SrCaPb [Pnma] by r2SCAN+rVV10 → V/N 35.1 Å^3/atom; vs lab value: volume 35.84 Å³/atom (diffraction)
cubic SbH3 [No. 198] by r2SCAN+D4 → V/N 17.8 Å^3/atom